YbLuAu2 (Fm-3m); PBE; volume: 22.6 Å³/atom
TlWCl6 (Cm); r2SCAN; volume: 29.9 Å³/atom
UTiO5 (C2/c); r2SCAN; volume: 13.0 Å³/atom
Ta3Ni2C3 (P4/nmm); r2SCAN; volume: 11.3 Å³/atom
SnSiP2 (R3m); r2SCAN; volume: 24.4 Å³/atom
Ba2Ag4PbS5 (R-3m); HSE06; volume: 24.9 Å³/atom
BaSrI4 (Pmc21); r²SCAN+rVV10; volume: 40.0 Å³/atom
Be3NbN3 (P-3m1); r2SCAN; volume: 7.9 Å³/atom
Sm2MgS4 (Fd-3m); PBE; volume: 26.3 Å³/atom
NaLi2AsO4 (I-42m); r2SCAN; volume: 11.1 Å³/atom
Y3PdAl3Si2 (P-62m); r2SCAN; volume: 19.4 Å³/atom
lutetium orthotantalate (P4/nbm); r2SCAN; volume: 11.7 Å³/atom; vs expt.: LuTaO4 (P2/c): volume = 11.92 Å³/atom (diffraction)
Ba2ZnO2Cl2 (I4/mmm); r2SCAN; volume: 20.4 Å³/atom
PbMn3O4 (I-42m); r²SCAN+U; volume: 14.9 Å³/atom
Ag2MnO4Cl (P4/nmm); r²SCAN+rVV10; volume: 15.2 Å³/atom
Pb6Fe2O9 (I4/mmm); r²SCAN+U; volume: 19.1 Å³/atom
NaMnP (P4/nmm); r²SCAN+rVV10; volume: 18.4 Å³/atom
Co6Fe3Ge3O16 (R3m); r²SCAN+U; volume: 10.5 Å³/atom
Sr3La2Pb3 (P63/mcm); r2SCAN; volume: 38.1 Å³/atom
HfTi2N3Br3 (P21/m); PBE; volume: 22.3 Å³/atom
Mg3Mn2ZnP4 (P3m1); r²SCAN+rVV10; volume: 17.7 Å³/atom
Cs2PbSn (C2/c); r2SCAN; volume: 50.3 Å³/atom
calcium metaborate (Ama2), non-spin-polarized; PBE; volume: 10.4 Å³/atom; vs expt.: CaB2O4 (Pccn): volume = 10.35 Å³/atom (diffraction)
LuHfAsSe (R3m); r2SCAN; volume: 21.2 Å³/atom